First-principles data

crystal, space group, case, functional, result, measured
ordered Ta0.375Nb0.625N, P3m1, (0001) plane strained biaxially by -1.6%, r²SCAN, length of lattice vector a 2.901 angstrom; unit-cell edge length c 23.19 angstrom; volumetric mass density 11.00 g/cm3; average nearest-neighbour interatomic distance 2.212 angstrom; shortest bond length from Ta to its first coordination sphere 2.208 angstrom; longest Ta bond length in the first coordination shell 2.217 angstrom, -
AgCo6Ni, P-6m2, -, GGA-PBEsol, length of lattice vector a 5.053 angstrom; unit-cell edge length c 4.050 angstrom; volumetric mass density 9.645 g/cm3; average nearest-neighbour interatomic distance 2.447 angstrom, -
YNi3B4O12, R32, -, PBE+U, length of lattice vector a 9.542 angstrom; unit-cell edge length c 7.697 angstrom, -
Ag3CrLi5O6, P6_3cm, -, PBE+U, length of lattice vector a 5.647 angstrom; unit-cell edge length c 12.87 angstrom, -
TaW, Cmmm, +2% [010] uniaxial strain, GGA-PBE, length of lattice vector a 3.220 angstrom; lattice parameter b 4.715 angstrom; unit-cell edge length c 4.524 angstrom; volumetric mass density 17.64 g/cm3; average nearest-neighbour interatomic distance 2.776 angstrom; shortest bond length from W to its first coordination sphere 2.776 angstrom, -
Dy7V4InGe12, P4/m, -, GGA-PBE, length of lattice vector a 10.82 angstrom; unit-cell edge length c 4.204 angstrom, -
As2BiHf3Ru3, P3, (0001) plane strained biaxially by +4.5%, GGA-PBEsol, length of lattice vector a 7.019 angstrom; unit-cell edge length c 3.742 angstrom; volumetric mass density 12.46 g/cm3; average nearest-neighbour interatomic distance 2.633 angstrom; shortest bond length from As to its first coordination sphere 2.529 angstrom; longest As bond length in the first coordination shell 2.784 angstrom, -
spinel Mg2O4V, -, moments aligned ferromagnetically, DFT-LDA, length of lattice vector a 8.241 angstrom; volumetric mass density 3.882 g/cm3; average nearest-neighbour interatomic distance 1.872 angstrom, "Mg2O4V (spinel, Fd-3m): a = 8.4 Å, density 3.66 g/cm³ (X-ray density)"
NaAgB2Se4, I422, -, GGA-PBEsol, length of lattice vector a 7.207 angstrom; unit-cell edge length c 5.584 angstrom; volumetric mass density 5.364 g/cm3; average nearest-neighbour interatomic distance 2.256 angstrom; shortest bond length from Ag to its first coordination sphere 2.792 angstrom; longest Ag bond length in the first coordination shell 3.075 angstrom, -
PbSbAsO6, P312, -, GGA-PBEsol, length of lattice vector a 5.151 angstrom; unit-cell edge length c 5.409 angstrom; volumetric mass density 6.678 g/cm3; average nearest-neighbour interatomic distance 1.964 angstrom; shortest bond length from Sb to its first coordination sphere 2.006 angstrom; longest Sb bond length in the first coordination shell 2.006 angstrom, -
NaMg4LaBi4, P2/m, -, GGA-PBEsol, length of lattice vector a 7.651 angstrom; lattice parameter b 4.767 angstrom; unit-cell edge length c 8.244 angstrom; volumetric mass density 6.047 g/cm3; average nearest-neighbour interatomic distance 2.991 angstrom; lattice parameter β (conventional cell) 90.23 degrees, -
Co2NiSi3Ti3, Amm2, +3% [100] uniaxial strain, GGA-PBEsol, length of lattice vector a 3.778 angstrom; lattice parameter b 10.23 angstrom; unit-cell edge length c 5.955 angstrom; volumetric mass density 5.838 g/cm3; average nearest-neighbour interatomic distance 2.391 angstrom; shortest bond length from Ti to its first coordination sphere 2.561 angstrom, -
Al2NiTi, Pmn2_1, -, GGA-PBEsol, length of lattice vector a 4.156 angstrom; lattice parameter b 5.039 angstrom; unit-cell edge length c 5.330 angstrom; volumetric mass density 4.776 g/cm3; average nearest-neighbour interatomic distance 2.589 angstrom, -
CuInO3, R3m, -1.6% uniaxial strain along [0001], GGA-PBEsol, length of lattice vector a 3.421 angstrom; unit-cell edge length c 16.69 angstrom; volumetric mass density 6.665 g/cm3; average nearest-neighbour interatomic distance 1.932 angstrom; shortest bond length from In to its first coordination sphere 2.152 angstrom; longest In bond length in the first coordination shell 2.225 angstrom, -
ordered Hg0.25Zn0.75S, P3m1, (0001) plane strained biaxially by -0.75%, GGA-PBE, length of lattice vector a 3.898 angstrom; unit-cell edge length c 13.09 angstrom; volumetric mass density 5.061 g/cm3; average nearest-neighbour interatomic distance 2.378 angstrom; shortest bond length from Hg to its first coordination sphere 2.540 angstrom; longest Hg bond length in the first coordination shell 2.541 angstrom, -
SbScSe2Te, R3m, -, PBE+D3(BJ), length of lattice vector a 3.983 angstrom; unit-cell edge length c 28.62 angstrom; volumetric mass density 5.728 g/cm3; average nearest-neighbour interatomic distance 2.791 angstrom, -
S6Se2SnW3, Pm, (001) plane strained biaxially by +2%, PBE+D3(BJ), length of lattice vector a 5.984 angstrom; lattice parameter b 3.333 angstrom; unit-cell edge length c 12.04 angstrom; volumetric mass density 7.060 g/cm3; average nearest-neighbour interatomic distance 2.460 angstrom; shortest bond length from S to its first coordination sphere 2.387 angstrom, -
B2CoFe2Ni, Fmm2, -, GGA-PBE, length of lattice vector a 4.210 angstrom; lattice parameter b 7.038 angstrom; unit-cell edge length c 7.244 angstrom; volumetric mass density 7.765 g/cm3; average nearest-neighbour interatomic distance 2.139 angstrom, -
Ba4AuCrO6, Cmcm, -, PBE+U, length of lattice vector a 12.99 angstrom; lattice parameter b 5.906 angstrom; unit-cell edge length c 12.09 angstrom, -
Cr2HfSi2, Pbcm, -, GGA-PBE, length of lattice vector a 7.614 angstrom; lattice parameter b 7.337 angstrom; unit-cell edge length c 4.996 angstrom, -
Sr2ZrSnO6, P4/m, -0.5% biaxial strain in the (110) plane, GGA-PBEsol, length of lattice vector a 5.704 angstrom; unit-cell edge length c 4.136 angstrom; volumetric mass density 5.938 g/cm3; average nearest-neighbour interatomic distance 2.167 angstrom; shortest bond length from Sn to its first coordination sphere 2.042 angstrom; longest Sn bond length in the first coordination shell 2.068 angstrom, -
ordered Si0.5Sn0.5, R-3m, -, DFT-LDA, length of lattice vector a 4.206 angstrom; unit-cell edge length c 20.52 angstrom; volumetric mass density 4.653 g/cm3; average nearest-neighbour interatomic distance 2.451 angstrom, -
ZnGeO3, C2/c, +1.2% uniaxial strain along [001], GGA-PBE, length of lattice vector a 10.27 angstrom; lattice parameter b 9.538 angstrom; unit-cell edge length c 5.556 angstrom; volumetric mass density 4.883 g/cm3; average nearest-neighbour interatomic distance 1.824 angstrom; shortest bond length from O to its first coordination sphere 1.773 angstrom, -
Eu5MgSb3, P6_3/mcm, -, PBE+U, length of lattice vector a 9.786 angstrom; unit-cell edge length c 7.078 angstrom, -
ordered Sr0.5Ca0.5O, R-3m, +1.2% [0001] uniaxial strain, GGA-PBE, length of lattice vector a 3.534 angstrom; unit-cell edge length c 17.61 angstrom; volumetric mass density 4.175 g/cm3; average nearest-neighbour interatomic distance 2.491 angstrom; shortest bond length from Ca to its first coordination sphere 2.467 angstrom; longest Ca bond length in the first coordination shell 2.467 angstrom, -
AuS2Sb, P4mm, -, PBE+D3(BJ), length of lattice vector a 4.888 angstrom; unit-cell edge length c 3.604 angstrom; volumetric mass density 7.383 g/cm3; average nearest-neighbour interatomic distance 2.512 angstrom; shortest bond length from Sb to its first coordination sphere 2.694 angstrom; longest Sb bond length in the first coordination shell 2.694 angstrom, -
AlInPSb, Pmm2, -1% [001] uniaxial strain, GGA-PBEsol, length of lattice vector a 4.219 angstrom; lattice parameter b 4.287 angstrom; unit-cell edge length c 5.948 angstrom; volumetric mass density 4.546 g/cm3; average nearest-neighbour interatomic distance 2.520 angstrom; shortest bond length from P to its first coordination sphere 2.435 angstrom, -
normal spinel Al2MgO4, -, under an applied pressure of 1.5 GPa, GGA-PBEsol, length of lattice vector a 8.085 angstrom; volumetric mass density 3.576 g/cm3; average nearest-neighbour interatomic distance 1.922 angstrom; mean bond length between the Al site and its 6 nearest neighbours 1.919 angstrom, "Al2MgO4 (fcc, Fd-3m) at ambient pressure: a = 8.08 Å (298 K); Al2MgO4 (spinel, Fd-3m) at ambient pressure: density 3.55 g/cm³"
Al4TaTi, Amm2, (010) plane strained biaxially by -2%, GGA-PBE, length of lattice vector a 3.922 angstrom; lattice parameter b 3.987 angstrom; unit-cell edge length c 12.00 angstrom; volumetric mass density 5.957 g/cm3; average nearest-neighbour interatomic distance 2.708 angstrom; shortest bond length from Ta to its first coordination sphere 2.724 angstrom, -
ReO2, P42/mnm, -, GGA-PBEsol, length of lattice vector a 4.906 angstrom; unit-cell edge length c 2.680 angstrom; volumetric mass density 11.23 g/cm3; average nearest-neighbour interatomic distance 1.952 angstrom, "a = 4.798, c = 2.808 Å (X-ray and neutron powder diffraction); ReO2 (orthorhombic, Pbcn): density 11.4 g/cm³"
ordered Sn0.375Ge0.375Si0.25, Pmm2, -, GGA-PBEsol, length of lattice vector a 4.175 angstrom; lattice parameter b 4.211 angstrom; unit-cell edge length c 11.95 angstrom; volumetric mass density 4.982 g/cm3; average nearest-neighbour interatomic distance 2.537 angstrom, -
NaCl-type CsF, -, under an applied pressure of 4 GPa, r²SCAN, length of lattice vector a 5.791 angstrom; volumetric mass density 5.196 g/cm3; average nearest-neighbour interatomic distance 2.895 angstrom; shortest bond length from Cs to its first coordination sphere 2.895 angstrom; longest Cs bond length in the first coordination shell 2.895 angstrom; (V − V0)/V0 -10.74 %, "CsF (Fm-3m) at ambient pressure: density 4.65 g/cm³; CsF (rock-salt, Fm-3m) at ambient pressure: a = 6.01 Å (298 K)"